Simulation summary

| Formula | Space group | Method | Volume [Å³/atom] | expt. |
|---|---|---|---|---|
| Li2Mg12ScAlO16 | R-3m | r2SCAN+rVV10 | 9.2 | - |
| LaZnGa2AlP4O | P3m1 | DFT-HSE06 | 19.9 | - |
| delafossite silver chromite | R-3m | DFT-r2SCAN | 11.9 | volume 11.90 Å³/atom (diffraction) |
| ZrCuSiAs-type LaZnAsO | - | DFT-HSE06 | 19.1 | - |
| Co2NiPt | P42/mmc | DFT-r2SCAN | 12.1 | - |
| KBeSb | P63/mmc | DFT-r2SCAN | 27.7 | - |
| BeSi3B21P3 | Pm | DFT-r2SCAN | 9.6 | - |
| Ag2HgTiS4 | Pmn21 | r2SCAN+rVV10 | 23.0 | - |